formula	symmetry	case	functional	remark	result	measured
Co5Ga3	Cmmm	-	r2SCAN	-	formation energy E_f of the most favorable swap defect between two different elements 0.09 eV	-
Ag3SbS4	Pmn21	-	r2SCAN	-	atomic volume 24.2 A^3/atom	-
Ba4Bi2O	I4mm	-	HSE06	-	enthalpy of formation -1.60 eV/atom	-
Cu15Mg8Ge8NbTe32	I-4	-	r2SCAN+rVV10	-	density 5.39 g/cc; energy above the convex hull of competing phases 82 meV atom⁻¹; E_coh per atom 3.34 eV/atom; electronic density of states at the Fermi level N(E_F) 0.18 per eV per atom	-
La3ScO6	R-3	-	r2SCAN+rVV10	-	effective mass of electrons 0.78 mₑ	-
Mn3As	Cmcm	-	r2SCAN	-	density 6.51 g/cc; energy above the convex hull of competing phases -2 meV atom⁻¹; E_coh per atom 3.41 eV/atom; electronic density of states at the Fermi level N(E_F) 0.57 per eV per atom	-
Pd6S	P21/c	(001) surface	r2SCAN	-	surface energy per unit area 1.30 J m-2	-
CaEu4O5	I4/m	-	r2SCAN	-	atomic volume 15.7 A^3/atom	-
B6As	R-3m	(01-12) surface, slab: large	the study of adsorption in HSE06+D4 (starting from r2SCAN's structures)	-	HSE06-D4 E_ad of O 0.44 eV; HSE06-D4 E_ad of S -1.80 eV; HSE06+D4 adsorption energy difference (O minus S) 2.247 eV	-
kotulskite (palladium monotelluride)	-	-	PBEsol	-	modulus of elasticity in shear 24 GPa; modulus of elasticity 67 GPa	-
BaAu2Zn3	C2/m	interstitial Ne	r2SCAN	-	single-atom neon binding energy in the host -0.84 eV; volume occupied by a single inserted Ne atom 15.8 Å³; Δμ_tot of the cell upon incorporation of a single Ne atom 0.00 μB	-
ZrCuCd(010)	Cmcm	-	r2SCAN	-	surface energy per unit area 1.16 J m-2	-
V2O3(OH)2	C2/m	-	r2SCAN+U+rVV10	-	density 3.58 g/cc; energy above the convex hull of competing phases 46 meV atom⁻¹	-
VNi47Ge16	I4/mmm	-	PBEsol	-	highest magnetic moment on any atom 0.55 μB; J_s 0.00 T; magnitude of the spin polarization at the Fermi level 0.00 %; ferromagnetic stabilization energy relative to the lowest competing magnetic order -10 meV per magnetic atom	-
YAgGe	P-62m	-	r2SCAN	-	density 7.22 g/cc; energy above the convex hull of competing phases -69 meV atom⁻¹; E_coh per atom 4.34 eV/atom; electronic density of states at the Fermi level N(E_F) 0.10 per eV per atom	-
γ-magnesium orthogermanate	-	point defect Cu(i)	r2SCAN, against HSE06's band edges	-	donor ionisation energy (E_C − E_D) 1.53 eV; depth of the defect's deepest level from the nearer band edge 1.61 eV; acceptor level position above E_v 4.10 eV	-
V6GeSi	Pm-3	(221) surface	PBEsol	-	electron work function 4.09 eV	-
EuMg2Al2N4	Cm	point defect V(N)^{0}, N-rich growth conditions	r2SCAN+rVV10	-	ΔE_f 4.45 eV	-
MgAl2GeN4	I-42m	-	TASK	-	calculated min. direct gap minus E_g (TASK mGGA) 0.00 eV	-
Ba3BiO	Pm-3m	-	r2SCAN+rVV10	-	magnetic moment 0.00 μ_B/atom	-
HfTeO5(110)	C2/c	-	r2SCAN+rVV10	may be polar	surface energy per unit area 1.61 J m-2	-
Pb5HfTi4O15	Cm	-	the study of doping limits (r2SCAN, against HSE06's band edges)	-	n-type doping limit below the conduction band minimum 0.81 eV; E_pin(p-type) − E_VBM 0.43 eV	-
CsAuTe	Pmma	-	HSE06	-	calculated band gap E_g 1.77 eV	-
MgNiO2	I41/amd	-	r2SCAN+U	-	atomic volume 9.2 A^3/atom	-
TbCu2Ga3	P6/mmm	-	r2SCAN	-	bulk modulus 106 GPa	-
BiCo2O6	P-31m	-	PBEsol	-	bulk modulus 136 GPa	-
Be3N2	Ia-3	-	HSE06	-	calculated band gap E_g 4.57 eV	Be3N2 (Ia-3): band gap = 3.8 eV (film, ellipsometry)
K3BP2(001)	C2/c	-	r2SCAN+rVV10	-	surface energy per unit area 0.36 J m-2	-
YPdCu(012)	Pmma	-	r2SCAN	-	surface energy per unit area 1.17 J m-2	-
Cs3Ca2Br7	I4/mmm	(001) surface	r2SCAN	-	surface energy per unit area 0.09 J m-2	-
V2C (vanadium hemicarbide)	Pbcn	dilute-limit Pb incorporation	r2SCAN	-	solution energy of Pb 5.31 eV; enthalpy of solution of Pb at saturation 5.31 eV; relaxation volume of the Pb solute 9.5 Å³	-
CoTeO3	Pnma	-	HSE06	-	calculated E_g (direct) 3.86 eV; density 6.44 g/cc	-